DFT results

According to rev-vdW-DF2, trigonal ZrPt2S2Se4 in P3m1, No. 156 (+1.5% shear strain between [11-20] and [1-100]) has a computed band gap of 0.00 eV. At the WC level, kesterite Li2CuPS4 shows a hole mass (harmonic mean over directions) of 1.111 m_e and a highest zone-centre vibration of the computed cell of 508.9 cm⁻¹. At the SOGGA level, cubic perovskite rubidium tantalate shows a volume of 13.0 Å³/atom. In experiments on RbTaO3 (C2/m), the volume is 16.53 Å³/atom (diffraction). At the GGA-PBEsol level, CuAu-ordered GaAlAs2 (at 8 GPa) shows a lowest optical phonon at the zone centre (negative if imaginary) of 62.45 cm⁻¹, a mean lattice thermal conductivity at 300 K of 32.98 W/(m K), a lattice thermal conductivity across the c axis at 300 K of 33.05 W/(m K) and a mean lattice thermal conductivity at 300 K with a single isotope of each element of 33.36 W/(m K). Experimentally, Al0.5Ga0.5As (alloy, F-43m) at ambient pressure has a thermal conductivity of 11 W/(m K) (alloy).